Calculated properties

compound, space group, case, measured, method, remark, result
Bi3SbSe3Te3, R3m, -, -, sX-LDA, -, calculated minimum direct band gap 0.532 eV
SiGe7, P-4m2, at 2 GPa, -, DFT-r2SCAN, -, average volume per atom 21.9 A^3/atom
Ge5C, P21, under uniaxial strain of +1.5% in the [010] direction, -, DFT-r2SCAN, -, lowest zone-centre optic mode frequency (negative when imaginary) 63.03 cm^-1
ordered Hg0.75Zn0.25S, P-43m, -, -, PET-OMAD-S (machine-learned potential), -, "κl,avg (300 K) 0.976 W m-1 K-1; orientation-averaged phonon thermal conductivity at room temperature for isotopically pure material 0.982 W m-1 K-1"
ordered Ga0.5Al0.5P, P2/m, -, -, DFT (LDA), -, average volume per atom 20.1 A^3/atom
MnCuYGe2, I-4m2, under uniaxial strain of -0.75% in the [110] direction, -, DFT-HSE06, -, net spin moment 0.80 μB/atom
AlAuYLi, F-43m, -, -, DFT-PBEsol, -, calculated minimum direct band gap 1.049 eV
Pt3HfS8, P-3m1, -, -, HSE06+D3(BJ), -, average volume per atom 18.0 A^3/atom
barium trisulfide (BaS3), Aea2, under uniaxial strain of -2.4% in the [010] direction, "BaS3 (P-421m): optical gap 2.6 eV (give or take 0.1, at room temperature, from a Tauc plot of transmittance, on a polycrystalline film)", DFT-HSE06, -, calculated minimum direct band gap 2.204 eV
Al2TlCo3, P4/mmm, -, -, DFT (LDA), without LO-TO splitting, top zone-centre optical mode 402 cm^-1
Ta3HfN4, Pmmm, -, -, DFT-PBEsol, -, E_form -1.30 eV/atom
Fe2YMg2, I4/mmm, -, -, DFT (LDA), -, density of electronic states g(E) within roughly 0.2 eV on either side of the Fermi level 0.565 states/eV per atom; spin polarisation of the electronic states near the Fermi level -15.63 %; largest atomic spin magnetic moment 1.687 μB